Crystal & Symmetry & Theory & Result & measured \\
\hline
TiTaPd & P4/nmm & r2SCAN & density of states at the Fermi level with spin-orbit coupling 0.73 per eV per atom & - \\
AgAu5 & Cmmm & r2SCAN & Im ε$_{inter}$ at ħω = 0.5 eV 44; Im ε$_{inter}$ at ħω = 0.75 eV 11; Im ε$_{inter}$ at ħω = 1 eV 4.8; Im ε$_{inter}$ at ħω = 1.25 eV 2.6; Im ε$_{inter}$ at ħω = 1.5 eV 1.5; Im ε$_{inter}$ at ħω = 2 eV 0.86 & - \\
CaIrGaAl3 & Pmma & r2SCAN & Ca 3d contribution to N(E$_F$) in states per eV per Ca atom 0.20; Ir 5d contribution to N(E$_F$) in states per eV per Ir atom 0.22; Ga 4s contribution to N(E$_F$) in states per eV per Ga atom 0.017; Ga 4p contribution to N(E$_F$) in states per eV per Ga atom 0.27; Al 3p contribution to N(E$_F$) in states per eV per Al atom 0.22 & - \\
orthorhombic antimony(III) selenide & Pnma & r2SCAN+rVV10 & bandgap pressure coefficient α$_P$ -88.0 meV/GPa; calculated volume deformation potential of the band gap a$_V$ 1.47 eV; calculated change in the smallest direct energy gap per unit volumetric strain 1.47 eV; modulus of hydrostatic compression 16.8 GPa & pressure slope of the gap = -140 meV/GPa, bulk modulus = 30 GPa (powder, pressure-volume equation of state) \\